Calculated properties

formula & space group & system & experiment & method & remark & result \\
\hline
BaB$_2$H$_2$ & P$\bar{3}$m1, no. 164 & - & - & PBEsol & - & density of states within about 0.2 eV of the Fermi level 0.063 states/eV per atom \\
hcp Lu & - & ε_[0001] = +1%, uniaxial & - & WC & - & density of states within about 0.2 eV of the Fermi level 1.631 states/eV per atom; mean Fermi velocity 3.241 10⁵ m/s \\
Cu & - & pressure: 4 GPa & Cu (Fm-3m) at ambient pressure: plasma energy = 8.8 eV (Drude fit to optical data) & PBE & - & density of states within about 0.2 eV of the Fermi level 0.299 states/eV per atom; mean Fermi velocity 10.99 10⁵ m/s; Drude plasma energy (mean over directions) 9.038 eV; resistivity times mean free path, ρλ (mean over directions) 6.652 10⁻¹⁶ Ω m² \\
Al$_2$PSb & R$\bar{3}$m, no. 166 & - & - & PBEsol & - & density of states within about 0.2 eV of the Fermi level 0.365 states/eV per atom; mean Fermi velocity 8.783 10⁵ m/s; Drude plasma energy (mean over directions) 6.657 eV; Drude plasma energy (in the basal plane) 6.948 eV; Drude plasma energy (along c) 6.033 eV; resistivity times mean free path, ρλ (mean over directions) 10.99 10⁻¹⁶ Ω m² \\
Hf3ZrN4 & Pm-3m & on the lattice of Hf3TiN4 & - & LDA (VWN) & - & density of states within about 0.2 eV of the Fermi level 0.294 states/eV per atom \\
Nb2CSi & P-6m2 & - & - & PBEsol & - & density of states within about 0.2 eV of the Fermi level 0.433 states/eV per atom; mean Fermi velocity 3.145 10⁵ m/s; shear modulus (Hill average) 78.04 GPa; Young's modulus (Hill average) 209.0 GPa; elastic constant C11 283.7 GPa; elastic constant C12 220.7 GPa \\
Al$_3$Ag & P6$_3$/mmc, no. 194 & lattice fixed to that of IrAl$_3$ & - & PBE & - & density of states within about 0.2 eV of the Fermi level 0.406 states/eV per atom \\
A15 V3Sb & Pm-3n & - & - & rev-vdW-DF2 & doubtful & density of states within about 0.2 eV of the Fermi level 0.567 states/eV per atom \\
HfTaC$_2$ & P$\bar{3}$m1, no. 164 & lattice fixed to that of TaNbC$_2$ & - & PBE & - & density of states within about 0.2 eV of the Fermi level 0.278 states/eV per atom; mean Fermi velocity 6.114 10⁵ m/s \\
Al$_3$Ir & P6$_3$/mmc, no. 194 & -4.5% isotropic strain within the (0001) plane & - & r2SCAN+SOC & - & density of states within about 0.2 eV of the Fermi level 0.203 states/eV per atom; energy relative to the unstrained cell 97.96 meV/atom; mean in-plane stress, positive in tension -25.10 GPa \\
Ba2N & R-3m & +3% biaxial strain in the (0001) plane & - & LDA & - & density of states within about 0.2 eV of the Fermi level 0.653 states/eV per atom; mean Fermi velocity 2.739 10⁵ m/s \\
Cu$_2$InSb & P$\bar{6}$m2, no. 187 & - & - & vdW-DF-cx & - & density of states within about 0.2 eV of the Fermi level 0.311 states/eV per atom; mean Fermi velocity 10.02 10⁵ m/s \\